Simulation summary

With LDA, we obtain for CdO (space group #129) a mean atomic volume of 13 Å³/atom. When CdO (Fm-3m) is measured, the volume is 12.95 Å³/atom (diffraction).
With Stillinger-Weber (force field), we obtain for HgZn3S4 (space group Pm) a mean atomic volume of 21 Å³/atom.
With PET-OMAD-S (machine-learned potential), we obtain for Mo7RuN8 (space group P-3m1) (-1.5% biaxial strain in the (0001) plane) a mean atomic volume of 10 Å³/atom.
With PET-OMat-S (machine-learned potential), we obtain for TaWMo (space group Fmm2) (-3% uniaxial strain along [100]) a mean atomic volume of 16 Å³/atom.
Calculations on CoCuAl (space group #216) with r2SCAN yield a mean atomic volume of 14 Å³/atom.
With GFN1-xTB (tight binding), we obtain for Ge₄Si₃C (space group #156) a mean atomic volume of 21 Å³/atom.
Calculations on Co₁₀Pt₅Ni (space group #6) with EAM (force field) yield a mean atomic volume of 12 Å³/atom.
Calculations on Mg2Zn2SeTe3 (space group Fmm2) (-1.5% uniaxial strain along [100]) with PBEsol yield a mean atomic volume of 29 Å³/atom.
Calculations on YNbSe2Te2 (space group P-6m2) (at 2 GPa) with r²SCAN+D3(BJ) yield a mean atomic volume of 26 Å³/atom.
Calculations on Mg₄Se₃Te (space group #156) (ε_[11̄00] = -0.8%, uniaxial) with PET-MAD-S 1.6 (machine-learned potential) yield a mean atomic volume of 28 Å³/atom.
With r²SCAN+D3(BJ), we obtain for SnO₂ (space group #164) a mean atomic volume of 13 Å³/atom. When SnO2 (P42/mnm) is measured, the volume is 11.91 Å³/atom (diffraction).
Calculations on CsSn₄As₃ (space group #123) with LDA yield a mean atomic volume of 30 Å³/atom.
With PBEsol, we obtain for NbTi₅C₂N₂ (space group #5) (-2% biaxial strain parallel to (001)) a mean atomic volume of 11 Å³/atom.
With rev-vdW-DF2, we obtain for Pb₃P₂As₄Cl₄ (space group #156) a mean atomic volume of 27 Å³/atom.
Calculations on CSi₂ (space group #74) with PET-OMAD-S (machine-learned potential) yield a mean atomic volume of 12 Å³/atom.
With SevenNet-0 (machine-learned potential), we obtain for ZrTi₂ (space group #191) a mean atomic volume of 19 Å³/atom.
Calculations on Bi₂FeAlO₆ (space group #146) (-0.75% biaxial strain parallel to (0001)) with PBE yield a mean atomic volume of 12 Å³/atom.
Calculations on HfTaTiN3 (space group Imm2) with SevenNet-0 (machine-learned potential) yield a mean atomic volume of 11 Å³/atom.
Calculations on Pd₈GeSi₃ (space group #44) (at a pressure of 4 GPa) with SevenNet-l3i5 (machine-learned potential) yield a mean atomic volume of 15 Å³/atom.
With PBE, we obtain for Ho₃V₂Sn₆ (space group #59) a mean atomic volume of 24 Å³/atom.
With LDA, we obtain for GaPO₄ (space group #82) a mean atomic volume of 13 Å³/atom. Experiment gives GaPO4 (P3121) a volume of 12.74 Å³/atom (293 K, diffraction).
Calculations on CoNi₃Si₈ (space group #123) with PBE yield a mean atomic volume of 13 Å³/atom.
With PBEsol, we obtain for half-Heusler ScNiBi a mean atomic volume of 20 Å³/atom.
Calculations on Zr₂V₃W₄Mo (space group #35) (ε_[010] = +3%, uniaxial) with r2SCAN yield a mean atomic volume of 16 Å³/atom.
Calculations on Ag₂PdO₂ (space group #71) with LAK yield a mean atomic volume of 15 Å³/atom. As measured, it has a volume of 13.56 Å³/atom (diffraction).
With PBE, we obtain for Ba₃SrBi₂ (space group #71) (+1.5% biaxial strain parallel to (010)) a mean atomic volume of 46 Å³/atom.
With LDA, we obtain for PtNi3GeSi3 (space group Pm) a mean atomic volume of 13 Å³/atom.
Calculations on Zr₃AlC₂ MAX phase (space group #194) with PBE yield a mean atomic volume of 16 Å³/atom.
With r2SCAN, we obtain for 3C-GeC (ε_[111] = +3.6%, uniaxial) a mean atomic volume of 12 Å³/atom.
With PET-OMat-S (machine-learned potential), we obtain for Li₄GeO₄ (space group #2) (-2% biaxial strain parallel to (001)) a mean atomic volume of 10 Å³/atom. As measured, unstrained Li4GeO4 (Cmcm) has a volume of 9.60 Å³/atom (diffraction).
Calculations on Co₂Ge (space group #62) with PET-OMat-S (machine-learned potential) yield a mean atomic volume of 12 Å³/atom.
With optB88-vdW, we obtain for SnSi₂ (space group #139) (remark: doubtful: it relaxed to a cell whose proportions differ from the given one's by over 8%) a mean atomic volume of 23 Å³/atom.